Compound & Space group & System & Functional & Volume [Å³/atom] & experiment \\
\hline
monoclinic RbK₂TlI₄ & P2/m, #10 & - & DFT (r2SCAN) & 46 & - \\
orthorhombic InGaPSb & Pmm2, #25 & +3% strain applied along the [100] axis & hybrid DFT (HSE06) & 27 & - \\
YGaF6 & Fm-3m & - & SevenNet-0 (machine-learned potential) & 17 & - \\
cubic ScCo₄Zn & F-43m, #216 & - & PET-OMat-S (machine-learned potential) & 13 & - \\
LaZnAl & Imm2 & +2% biaxial strain in the (001) plane & hybrid DFT (HSE06) & 24 & - \\
trigonal In₂NP & P3m1, #156 & - & r2SCAN+SOC & 20 & - \\
MgGeN2 & P3m1 & -2% uniaxial strain along [0001] & DFT (PBEsol) & 12 & - \\
orthorhombic ZrMo₃B₄ & Pmm2, #25 & - & PET-OMat-S (machine-learned potential) & 11 & - \\
8H-silicon carbide & - & +3% strain applied along the [0001] axis & PET-MAD-S 1.6 (machine-learned potential) & 11 & unstrained SiC (8-layer polytype, P63mc): volume 10.34 Å³/atom (diffraction) \\
Hf2SnS3Se3 & P3m1 & - & BEEF-vdW & 26 & - \\
trigonal Mg₃HgZn₄Se₈ & P3m1, #156 & - & PET-MAD-S 1.6 (machine-learned potential) & 25 & - \\
orthorhombic Au₂ZnSiS₄ & Pmn2₁, #31 & -3.6% (001) biaxial strain & r2SCAN+rVV10 & 20 & - \\
trigonal Ge₃C & P3m1, #156 & - & optB88-vdW & 18 & - \\
rhombohedral SrHgC₂O₆ & R-3, #148 & - & DFT (r2SCAN) & 13 & - \\
orthorhombic Ga₂SSe₂ & Imm2, #44 & - & hybrid DFT (HSE06) & 25 & - \\
orthorhombic CaLaIrGa & Amm2, #38 & - & PET-MAD-S 1.6 (machine-learned potential) & 25 & - \\
NiRh2Zn3 & P4/mmm & - & DFT (PBEsol) & 13 & - \\
Zn5Cu3 & P4/mmm & - & DFT (PBEsol) & 13 & - \\
tetragonal BaLaZr₂O₅ & P4/mmm, #123 & - & PBEsol+U & 15 & - \\
tetragonal Ti₂MoPd & P4/mmm, #123 & - & DFT (PBEsol) & 15 & - \\
rhombohedral HgGeF₆ & R-3, #148 & - & DFT (r2SCAN) & 13 & - \\
monoclinic CaPtAs₂O₈ & C2/m, #12 & - & DFT (PBEsol) & 13 & - \\
cubic MgScIrNi & F-43m, #216 & - & PET-OMat-S (machine-learned potential) & 16 & - \\
tetragonal FrCsAt₂ & P4/mmm, #123 & +1.6% (001) biaxial strain & optB86b-vdW & 52 & - \\